DFT results

PBE predicts that the (110) surface of zinc-blende SiGe [F-43m] (21.8 Å film, hydrogen-capped) has an ionization potential of 4.45 eV.
r2SCAN gives the (0001) facet of trigonal tellurium [P3221] (4.0 Å slab) (remark: doubtful: it includes the strain energy of another functional's geometry) a γ_surf of 0.52 J/m^2.
PBEsol predicts that the neutral Ti vacancy (site 1 of 2) in O8 Pb1 Ti3 [Cmmm] (24-atom simulation cell) has a net magnetic moment of the simulation cell (spin only) of 3.997 μ_B and a highest spin magnetic moment among all atomic sites of 0.514 μ_B.
PBE gives Ru at the Ti position in a sheet of ordered TiCl1.5Br1.5 (1 out of 8) a calculated energy gap between occupied and unoccupied states of 0.000 eV.
PET-OMat-S (machine-learned potential) gives the (100) facet of Cu1 Ge2 Sr1 Zn1 [I-4m2] (4.2 Å slab) a γ_surf of 0.77 J/m^2.
r2SCAN gives In at the Zn position in ordered Mg0.5Zn0.5O [R-3m] (+1% (0001) biaxial strain ({111} of the parent cubic lattice), 1 out of 7 replaced) (remark: doubtful: it includes the strain energy of another functional's geometry) an energy of substitution of 2.09 eV.
GLLB-SC predicts that Cd2 Se1 Te2 Zn1 [P3m1] has a calculated VBM–CBM gap of 0.69 eV.
PBE gives Co1 Fe1 Pd1 [I4mm] a DOS near EF (about ±0.4 eV) of 0.930 states/eV per atom, a spin polarization near the Fermi level of -64.30 % and a highest spin magnetic moment among all atomic sites of 2.874 μ_B.
PBEsol predicts that the (10-10) surface of LiC6 [P6/mmm] (7.5 Å film) has a γ_surf of 4.05 J/m^2.
LDA predicts that ordered Cd0.5Zn0.5Te0.75Se0.25 [R3m] has a G_VRH of 19.01 GPa, a Young's modulus E in the Hill approximation of 50.71 GPa, an elastic modulus C11 of 78.10 GPa, an elastic modulus C12 of 36.59 GPa, an elastic modulus C13 of 34.66 GPa and an elastic modulus C33 of 90.28 GPa.
optB88-vdW gives the (100) surface of Cd4ZnS2Se3 [Imm2] (4.2 Å film) (remark: doubtful: it includes the strain energy of another functional's geometry) a γ_surf of 0.41 J/m^2.
PBEsol predicts that the (010) surface of Ga3AlSb4 [Cm] (10.8 Å film) has an ionization potential of 4.59 eV.
PBEsol predicts that the (11-20) surface of ZrTaCN [R3m] (9.6 Å film) (remark: doubtful: it includes the strain energy of another functional's geometry) has a γ_surf of 3.00 J/m^2.
r²SCAN+D3(BJ) predicts that Te at the P position (site 1 of 3) in a sheet of germanium phosphide (1 out of 18) (remark: doubtful: it includes the strain energy of another functional's geometry) has an energy of substitution of 1.13 eV.
revPBE gives ordered Hf0.5Zr0.5N [P4/mmm] (ε_biaxial = -0.8%, strain plane (001)) a DOS near EF (about ±0.4 eV) of 0.290 states/eV per atom.
PBE predicts that Ba1 Ca1 N2 Zn1 [Cmcm] has a formation energy per atom of -0.49 eV atom⁻¹.
PBE gives the (11-20) surface of CrSi [P63/mmc] (8.3 Å film) an average nearest-neighbor distance of 2.334 Å, a vertical distance between the film's topmost and bottommost nuclei of 6.289 Å and a shortest interatomic distance of 2.315 Å.
HSE06 predicts that a two-dimensional structure of ordered Sn0.25Ge0.75O has a calculated VBM–CBM gap of 3.27 eV.
PBEsol predicts that the (001) facet of Cr1 N3 Ti2 [Immm] (13.2 Å slab) has a work function Φ of 3.45 eV.
PBE+D3(BJ) predicts that cubic cesium lead trichloride [Pm-3m] has a hole effective mass (harmonic mean over directions) of 0.198 mₑ.
PBEsol gives the (010) facet of ordered W0.5Mo0.5Si2 [P21/m] (6.8 Å slab) a DOS near EF (about ±0.2 eV) of 0.616 states/eV per atom.
LDA gives ordered Hf0.5Zr0.5Br3Cl [P1] a calculated VBM–CBM gap of 2.72 eV.
LDA gives the (100) surface of ZrTiO4 [C2/m] (12.1 Å film) (remark: doubtful: it includes the strain energy of another functional's geometry) a γ_surf of 0.97 J/m^2.
LDA predicts that the (0001) facet of 2H-gold (12.2 Å slab) (remark: doubtful: the k-mesh, or the interpolation on it, may be too coarse) has a work function Φ of 5.68 eV. In experiments on Au (Fm-3m), the work function is 5.31 eV (photoelectric).
r2SCAN gives the (010) facet of ordered In0.25Ga0.5Al0.25P [Cm] (5.9 Å slab) a calculated Eg^dir of 1.473 eV.
PBEsol gives the (11-20) surface of CoNiCu [P3m1] (3.7 Å film) a net magnetic moment μ of 0.84 μ_B/atom.
r2SCAN predicts that the neutral N self-interstitial in δ-titanium mononitride (32-atom simulation cell) has a DOS near EF (about ±0.4 eV) of 0.380 states/eV per atom.
PBEsol gives rutile SnO2 [P42/mnm] a volume of 12.1 Å³/atom. Experimentally, it has a volume of 11.92 Å³/atom (diffraction).
PBEsol gives the (010) surface of FeCoB2 [Pmc21] (11.7 Å film) a work function Φ of 4.76 eV.
PBEsol predicts that O at the N position in zincblende aluminum nitride (1 out of 27) has an energy of substitution of -0.94 eV.
PBE predicts that the (110) facet of Heusler MnNi2Ge (6.2 Å slab) has an average nearest-neighbor distance of 2.461 Å, a vertical distance between the film's topmost and bottommost nuclei of 4.358 Å and a shortest interatomic distance of 2.401 Å.
PBE gives the (001) facet of rhodium germanide [Pnma] (12.9 Å slab) a work function Φ of 4.55 eV.